DFT results

Within GFN1-xTB (tight binding), GeSi₄C₅ (Cm, monoclinic) (at 12 GPa) is found to have an atomic volume of 11 A^3/atom.

Within optB88-vdW, indium phosphide (InP) (-2.25% uniaxial strain along [110], other dimensions held) is found to have a strain energy of 4.578 meV/atom and a uniaxial normal stress (compression negative) of -2.490 GPa.

A sheet of Ta2NiS5 was studied in GGA-PBE, where its lattice parameter a equals 3.415 Å, its lattice constant b equals 15.17 Å, its mean nearest-neighbour (NN) spacing equals 2.353 Å and its vertical height h between the lowest and highest atoms equals 4.133 Å.

Within LDA, Ba₃SrTe₄ (Pm3̄m, cubic) (+2% uniaxial strain along [110]) is found to have a computed lowest direct bandgap of 1.722 eV.

Within rev-vdW-DF2, YSc₂N₃ (Immm, orthorhombic) is found to have an atomic volume of 13 A^3/atom.

Within PET-MAD-S 1.6+D3(BJ) (machine-learned potential), zinc metasilicate (ZnSiO₃) (C2/m, monoclinic) (+2% uniaxial strain along [010]) is found to have an atomic volume of 9 A^3/atom. Experimentally, unstrained ZnSiO3 (C2/c) has a volume of 11.05 Å³/atom (diffraction).

NaCl-type rubidium chloride was studied in r²SCAN, where its atomic volume equals 36 A^3/atom. Measurements on RbCl (Fm-3m) find a volume of 35.63 Å³/atom (diffraction).

Within GGA-PBE, tungsten trioxide (WO₃) (Cmcm, orthorhombic) is found to have a ΔHf of -2.2 eV per atom. In the lab, WO3 (monoclinic, P21/c) shows a formation enthalpy of -842.7 kJ/mol (298 K).

MgZnSSe (Pmm2, orthorhombic) was studied in GGA-PBEsol, where its computed lowest direct bandgap equals 1.839 eV.

Within MACE-MPA-0 (machine-learned potential), Mo2Ni (Fm-3m) is found to have a ΔHf of 0.7 eV per atom.

Within HSE06@PBE, GeSiO₄ (I4̄, tetragonal) (+2.25% biaxial strain in the (001) plane) is found to have a computed E_gap of 6.5 eV.

Within HSEsol, Pb3GeTeSe3 (Cm) is found to have a computed lowest direct bandgap of 0.540 eV.

Within GGA-PBE, In₃NPAs (P3m1, trigonal) is found to have an atomic volume of 24 A^3/atom.

SnGe3Br8 (P-6m2) (-4.5% biaxial strain in the (0001) plane) was studied in rev-vdW-DF2, where its atomic volume equals 30 A^3/atom.

A 2D form of HfZrSn₂Se₈ (-2.4% uniaxial strain along a shortest lattice vector) was studied in LDA (remark: doubtful), where its strain energy equals 1.397 meV/atom.

Within GGA-PBE, TaSbS₅ (I4mm, tetragonal) is found to have a N(E) within ~0.2 eV of EF of 0.453 states/eV per atom.

α-lithium aluminate (R3̄m, rhombohedral) (-1% biaxial strain in the (0001) plane) was studied in SevenNet-0 (machine-learned potential) (remark: without LO-TO splitting), where its highest phonon wavenumber at q = 0 (without LO–TO splitting) equals 680 1/cm.

Hf2TiSiO8 (I-4m2) (+3.6% shear strain between [110] and [001]) was studied in LAK, where its computed lowest direct bandgap equals 4.168 eV.

Within GFN1-xTB (tight binding), W₄S₅Se₃ (P3m1, trigonal) (-1% biaxial strain in the (0001) plane) is found to have a me* of 0.86 m_e.

Sn2GeSiO8 (Pm) (+3% biaxial strain in the (001) plane) was studied in GGA-PBEsol, where its me* equals 0.21 m_e.

Within PET-MAD-S 1.6 (machine-learned potential), Ge2ScGaTe5 (P3m1) (remark: doubtful: it includes the strain energy of another functional's geometry) is found to have a ΔHf of -0.5 eV per atom.

Within PBE+D3(BJ), AlB3N4 (P-6m2) is found to have a computed lowest direct bandgap of 3.501 eV.

Within r²SCAN, nonacobalt octasulfide (Co₉S₈) (Fm3̄m, cubic) (-3% uniaxial strain along [001]) is found to have an atomic volume of 13 A^3/atom. In experiments on unstrained Co9S8 (Fm-3m), the volume is 14.39 Å³/atom (diffraction).

Within PBE+U, Na₂Gd₂Ti₃O₁₀ (I4/mmm, tetragonal) is found to have an atomic volume of 12 A^3/atom.